According to HSE, AlBN2 (space group Pm) (+2.4% biaxial strain in the (100) plane) has a calculated band gap of 2.66 eV.

According to r²SCAN, Ba4N2HBr (space group R-3m) (-0.75% biaxial strain in the (0001) plane) has a ΔE vs. the undeformed cell of 0.740 meV/atom and a mean in-plane normal stress in the tension-positive convention of -0.596 GPa.

At the GGA-PBEsol level, RuLaSi (space group P4/nmm) shows a DOS near EF (about ±0.4 eV) of 0.690 states/eV per atom and a highest zone-center phonon frequency of the computed cell of 359.1 1/cm.

At the rev-vdW-DF2 level, SnAl4Pt (space group P4/mmm) shows a volume per atom of 20.1 Å3/atom.

According to PBEsol+D3(BJ), tetragonal barium dioxide has a volume per atom of 15.9 Å3/atom. When it is measured, the volume is 16.33 Å³/atom (diffraction).

At the HSE level, Zr2Mo3HfC2N4 (space group Amm2) shows a calculated band gap of 0.00 eV.

At the rigid-ion Morse (force field) level, zinc metatitanate (space group Cmc2_1) (uniaxial [010] strain of +3%, laterally clamped) (remark: doubtful: it relaxed to a cell whose proportions differ from the given one's by over 8%) shows a ΔE vs. the undeformed cell of 8.849 meV/atom and an axial stress under uniaxial loading (tensile positive) of 8.800 GPa.

At the MACE-MPA-0 (machine-learned potential) level, K2YO6Br (space group Fm-3m) shows a longitudinal wave velocity of the polycrystalline aggregate of 6.614 km/s, a transverse wave speed cT in a polycrystalline solid of 3.785 km/s and a Debye temperature ΘD from the average sound velocity of 523.4 K.

According to PET-OMAD-S (machine-learned potential), L12 Rh3Ta (space group Pm-3m) has a lowest optical phonon frequency at Γ (imaginary shown as negative) of 132.8 1/cm.

At the optB88-vdW level, Mg3N2 (space group P63/mmc) shows a volume per atom of 13.0 Å3/atom.

According to r²SCAN, AlNbTi (space group P6_3/mmc) has a bulk resistivity × MFP, c direction of 14.44 10⁻¹⁶ Ω m².

At the r²SCAN level, ordered CuInS0.5Te0.5Se (space group C2) shows a volume per atom of 25.0 Å3/atom.